- γ-indium(II) selenide (space group R3m, No. 160): SevenNet-l3i5 (machine-learned potential) (remark: doubtful: it includes the strain energy of another functional's geometry) formation energy from the elements -0.5 eV/atom [lab value: formation enthalpy = -118 kJ/mol (powder, 298 K, standard enthalpy from Barin's thermochemical tables)]
- MoCrO₆ (space group Pm, No. 6): DFT (PBE) (remark: doubtful: it includes the strain energy of another functional's geometry) formation energy from the elements -1.7 eV/atom
- Ta₆CP₅ (space group P2/m, No. 10): DFT (PBE) (remark: doubtful: it includes the strain energy of another functional's geometry) formation energy from the elements -0.5 eV/atom
- TiTaFe₂ (space group Fm3̄m, No. 225): DFT (PBEsol) formation energy from the elements -0.3 eV/atom
- PbGa₂ZrO₆ (space group R32, No. 155): DFT (PBEsol) formation energy from the elements -2.0 eV/atom
- kesterite copper zinc silicon selenide: optB88-vdW formation energy from the elements -0.4 eV/atom
- Pb₂B₂O₅ (space group P1̄, No. 2): DFT (PBE) formation energy from the elements -1.9 eV/atom
- MgAg₂Al (space group Fm3̄m, No. 225): DFT (PBEsol) formation energy from the elements -0.2 eV/atom
- Ta5VN6 (space group Cm): PET-OMAD-S (machine-learned potential) formation energy from the elements -1.3 eV/atom
- La₆ZnInC₂ (space group P4/mmm, No. 123): DFT (PBE) (remark: doubtful: it includes the strain energy of another functional's geometry) formation energy from the elements -0.2 eV/atom
- PdCo₃Ge₂Si₂ (space group Pm, No. 6): SevenNet-0 (machine-learned potential) formation energy from the elements -0.4 eV/atom
- NbW (space group P3m1, No. 156): PET-OMAD-S (machine-learned potential) formation energy from the elements 0.4 eV/atom
- GeHfCSn (space group P3m1, No. 156): LAK (remark: doubtful: it includes the strain energy of another functional's geometry) formation energy from the elements 0.5 eV/atom
- AgBiCl₄ (space group C2/m, No. 12): optB88-vdW (remark: doubtful: it includes the strain energy of another functional's geometry) formation energy from the elements -1.0 eV/atom
- InGa4Sb5 (space group R3m): PET-OMat-S (machine-learned potential) formation energy from the elements -0.1 eV/atom
- CaCdZn6S8 (space group P-42m): DFT (PBE) formation energy from the elements -0.9 eV/atom
- HfSi₃O₈ (space group Fmm2, No. 42): SevenNet-0 (machine-learned potential) formation energy from the elements -3.0 eV/atom
- ordered Hf₀.₅Zr₀.₅VSi₂ (space group Pmmm, No. 47): DFT (PBEsol) formation energy from the elements -0.4 eV/atom
- CsCl-type IrGa (space group Pm3̄m, No. 221): rSCAN formation energy from the elements -0.5 eV/atom [lab value: formation enthalpy = -86.6 kJ/mol (298 K, direct synthesis calorimetry)]
- Sr3TiRu2O9 (space group Cmmm): DFT (PBE) formation energy from the elements -2.3 eV/atom
- La₂FeScO₆ (space group P4/mmm, No. 123): DFT (PBE) (remark: doubtful: it includes the strain energy of another functional's geometry) formation energy from the elements -2.8 eV/atom
- fluorite-type SnO2 (space group Fm-3m): DFT (PBEsol) formation energy from the elements -1.5 eV/atom [lab value: SnO2 (cassiterite, P42/mnm): formation enthalpy = -581 kJ/mol (298 K)]
- ordered Rb₀.₅Na₀.₅PbCl₃ (space group P4/mmm, No. 123): DFT-LDA formation energy from the elements -1.4 eV/atom
- Na3LiI4 (space group P-43m): DFT-LDA formation energy from the elements -1.4 eV/atom